Computed values

formula & symmetry & system & theory & remark & result & expt. \\
\hline
ordered Mg0.75Cd0.25S0.25Se0.25Te0.5 & Cm, No. 8 & - & r2SCAN0+SOC & - & calculated E_gap 3.17 eV & - \\
As4O7 & P-1, No. 2 & - & DFT-r2SCAN & - & frequency of the lowest Γ-point optical mode (negative values denote imaginary frequencies) 42.00 cm-1; average high-frequency dielectric constant 4.056; n_avg (long-wavelength limit, mean over directions) 2.014 & - \\
Cu2AlBSe4 & I-4, No. 82 & - & AM05 & - & V/N 19.6 A^3/atom & - \\
Ta3Cu & P4/mmm, No. 123 & - & DFT-r2SCAN & - & V/N 16.5 A^3/atom & - \\
PtAg3 & Pm-3m, No. 221 & +2% uniaxial strain along [001], other dimensions held & rSCAN & - & density of electronic states g(E) within roughly 0.2 eV on either side of the Fermi level 0.289 states/eV per atom; mean magnitude of the group velocity on the Fermi surface 9.899 10⁵ m/s; strain-induced change in total energy 2.973 meV/atom; stress along the uniaxial loading direction (positive for tension) 3.223 GPa & - \\
CaPb2WO6 & C2/m, No. 12 & - & DFT (LDA) & doubtful: it includes the strain energy of another functional's geometry & enthalpy of mixing ΔH_mix from the C2/m end members Ca3WO6 and Pb3WO6 -47.23 meV/atom & - \\
BaPt2Zn2 & I4/mmm & at 2 GPa & DFT-PBEsol & - & density of electronic states g(E) within roughly 0.2 eV on either side of the Fermi level 0.379 states/eV per atom & - \\
Sr2CaZn2P4 & C2/m & - & DFT-HSE06 & - & V/N 22.1 A^3/atom & - \\
Cd2Hg2Se3Te & P3m1 & - & N12-SX & - & V/N 30.7 A^3/atom & - \\
LaY2NC2 & P-3m1, No. 164 & -1% biaxial strain in the (0001) plane & DFT-HSE06 & - & density of electronic states g(E) within roughly 0.2 eV on either side of the Fermi level 0.812 states/eV per atom; strain-induced change in total energy 2.619 meV/atom; average in-plane stress (tensile positive) -2.501 GPa & - \\
Na2ZrF6 & P-31m, No. 162 & - & DFT-PBEsol & - & enthalpy of formation -3.36 eV atom⁻¹ & - \\
ScZrV2P2 & I4mm & - & DFT-PBEsol & - & density of electronic states g(E) within roughly 0.2 eV on either side of the Fermi level 0.400 states/eV per atom & - \\
YAgS2 & P-3m1, No. 164 & - & DFT (LDA) & - & compression modulus 84 GPa & - \\
LaSeF & R-3m & - & DFT-PBEsol & without LO-TO splitting & maximum zone-center phonon frequency (no LO-TO splitting) 363 cm-1 & - \\
As2Se3 & P-3m1, No. 164 & at 4 GPa & rev-vdW-DF2 & - & calculated minimum vertical band gap 0.155 eV & As2Se3 (phase not stated) at ambient pressure: smallest direct gap 2.2 eV (single crystal, optical absorption and photoconduction) \\
Cs2LiInF6 & P-3m1 & +1.5% shear strain between [11-20] and [0001] & DD-r2SCANH & - & calculated E_gap 11.21 eV & - \\
AlGeP & R3m, No. 160 & - & optB88-vdW & - & average electron effective mass 0.27 mₑ & - \\
L12 Fe3Pt & Pm-3m & -2.4% biaxial strain in the (110) plane & r2SCAN+SOC & - & density of electronic states g(E) within roughly 0.2 eV on either side of the Fermi level 0.762 states/eV per atom; max. atomic spin moment m_s 3.046 μB; maximum absolute local orbital moment 0.088 μB & unstrained Fe3Pt (ordered fcc, Pm-3m): ordered moment 2.7 μB (for Fe) \\
ordered In0.5Ga1.5NAs & P3m1, No. 156 & - & MS-PBEl & - & enthalpy of formation 0.09 eV atom⁻¹ & - \\
LuSc3S3O4 & Amm2, No. 38 & - & DFT-r2SCAN & - & enthalpy of formation -3.02 eV atom⁻¹ & - \\
CaSbO2Cl & P21/m, No. 11 & -2% biaxial strain in the (001) plane & DFT-r2SCAN & without LO-TO splitting & maximum zone-center phonon frequency (no LO-TO splitting) 649 cm-1 & - \\
Mo2WRu3Ni6 & C2/m, No. 12 & - & DFT-PBEsol & - & compression modulus 284 GPa & - \\
ordered Ge0.75Si0.25 & R3m, No. 160 & -1% biaxial strain in the (0001) plane & DFT (LDA) & - & calculated E_gap 0.27 eV & - \\
Cr3Si-type Ti3Pt & - & - & mBEEF & - & V/N 15.6 A^3/atom & volume 15.91 Å³/atom (diffraction) \\
MgZn2AsClI2 & Pm, No. 6 & - & DFT-PBEsol & - & ε(0) 8.7 & - \\
Sc4TiVCo6 & C2/m, No. 12 & - & DFT-PBEsol & - & frequency of the lowest Γ-point optical mode (negative values denote imaginary frequencies) 92.93 cm-1 & - \\
Cr2Mn3Al & P4/mmm, No. 123 & - & revTPSS & - & enthalpy of formation -0.13 eV atom⁻¹ & - \\
ordered Sn0.25Ge0.125Si0.625 & P3m1, No. 156 & -0.8% biaxial strain in the (0001) plane & GFN1-xTB (tight binding) & - & strain-induced change in total energy 1.344 meV/atom; average in-plane stress (tensile positive) -1.010 GPa & - \\
Ba4As2BrI & R-3m & - & DFT-r2SCAN & - & density 4.632 g/cc; average distance from each atom to its closest neighbor 3.354 Å; cell parameter a 4.814 Å; length of lattice vector c 48.55 Å; average Ba-site bond length (first coordination sphere) 3.356 Å & - \\
Hf2CAs & R3m, No. 160 & - & rVV10 & - & calculated E_gap 0.00 eV & - \\
double perovskite Ba2ScTaO6 & Fm-3m & - & BLYP & - & calculated minimum vertical band gap 3.110 eV & band gap 4.66 eV (powder, diffuse reflectance) \\
LiVN2 & I-42d & - & revTPSS & - & calculated E_gap 1.38 eV & - \\